Q: What does DFT (LDA) give for the Hf-Ni-Ir compound Hf$_{2}$NiIr [Fm$\bar{3}$m, #225]?
A: The computed band gap is 0.00 eV.

Q: What does HISS give for ordered Mg$_{0.5}$Hg$_{0.5}$S [Pmn2$_{1}$, #31] (in the MgHgSe$_{2}$ lattice)?
A: The computed band gap is 3.00 eV.

Task: estimate the TASK result for AcZn2PN4 [I-42m] (+0.75% biaxial strain in the (100) plane).
Answer: computed band gap 2.46 eV

In experiments on CuWO4 (P-1), the band gap is 2.3 eV.
Task: estimate the hybrid DFT (HSE06) result for triclinic cupric tungstate [P$\bar{1}$, #2] (remark: not the ground state).
Answer: computed band gap 2.93 eV

Task: estimate the r2SCANh result for yttrium gallium aluminum nitride (YGa$_{4}$AlN$_{6}$) [P3m1, #156].
Answer: computed band gap 2.99 eV

In the lab, RbZn2BO3Br2 (R32) shows an optical gap of 5.79 eV (UV absorption edge).
Task: estimate the hybrid DFT (HSE06) result for RbZn2BO3Br2 [R32].
Answer: computed band gap 5.37 eV

Q: What does DFT (r2SCAN) give for the W-Pt compound WPt$_{2}$ [Immm, #71] (external pressure of 4 GPa)?
A: The computed band gap is 0.00 eV.

Task: estimate the TPSSh result for I6KRb2Y [R-3].
Answer: computed band gap 4.43 eV

Task: estimate the mTASK result for IrSbP [P2$_{1}$/c, #14] (biaxially strained by +3% in the (001) plane).
Answer: computed band gap 1.09 eV

Measurements on In0.5Ga0.5N (alloy, wurtzite, P63mc) find a band gap of 1.75 eV (film, 295 K, optical absorption).
Task: estimate the HSE12s result for InGaN2 [R-3m] (at 6 GPa).
Answer: computed band gap 2.07 eV

Q: What does r2SCAN-L give for SbTe5 [P2/m]?
A: The computed band gap is 0.00 eV.

Q: What does r2SCAN+SOC give for the Sc-Pt-Ga compound Sc$_{2}$PtGa$_{3}$ [P3m1, #156]?
A: The computed band gap is 0.00 eV.

Q: What does revPBE0 give for ordered BaS$_{0.5}$Se$_{0.5}$ [R$\bar{3}$m, #166] (in the Pb$_{2}$SSe lattice)?
A: The computed band gap is 3.23 eV.

Task: estimate the DSH result for Rb2BaCd2O4 [C2/m].
Answer: computed band gap 4.11 eV

Q: What does hybrid DFT (HSE06) give for ordered Mg$_{0.2}$Zn$_{0.8}$S$_{0.8}$Se$_{0.2}$ [R3m, #160]?
A: The computed band gap is 2.93 eV.

Q: What does DFT (LDA) give for WMoPtNi [Pmmm]?
A: The computed band gap is 0.00 eV.

Task: estimate the r2SCAN+SOC result for indium bismuth oxide (InBiO$_{2}$) [P6$_{3}$/mmc, #194] (biaxially strained by -3.6% in the (11$\bar{2}$0) plane).
Answer: computed band gap 0.00 eV

Q: What does hybrid DFT (HSE06) give for the Fe-Ir compound FeIr$_{5}$ [Cmmm, #65] (+2.4% [100] uniaxial strain)?
A: The computed band gap is 0.00 eV.

Experimentally, TaP (I41md) has a band gap of 0 eV (metallic, no gap).
Q: What does r2SCAN+D3(BJ) give for TaP (tantalum monophosphide) [P$\bar{6}$2m, #189]?
A: The computed band gap is 0.00 eV.

Task: estimate the hybrid DFT (HSE06) result for ordered Cd$_{0.25}$Zn$_{0.75}$Se$_{0.5}$Te$_{0.5}$ [Cm, #8] (biaxially strained by +1.2% in the (001) plane).
Answer: computed band gap 1.45 eV

Task: estimate the DD-r2SCANH result for YAP (yttrium monoaluminate) (external pressure of 6 GPa).
Answer: computed band gap 8.70 eV

Task: estimate the hybrid DFT (HSE06) result for ordered Mg$_{0.5}$Hg$_{0.5}$Te [P$\bar{4}$m2, #115] (biaxially strained by +0.5% in the (001) plane).
Answer: computed band gap 1.36 eV

As measured, Mg0.25Zn0.75O (alloy, wurtzite, P63mc) has a band gap of 3.8 eV (film, 300 K, optical absorption).
Task: estimate the r2SCAN+D3(BJ) result for ordered Mg$_{0.25}$Zn$_{0.75}$O [P$\bar{4}$3m, #215].
Answer: computed band gap 1.83 eV

Q: What does RS-DDH give for ordered HfSe$_{2}$I$_{1.5}$Br$_{0.5}$ [P1, #1]?
A: The computed band gap is 2.32 eV.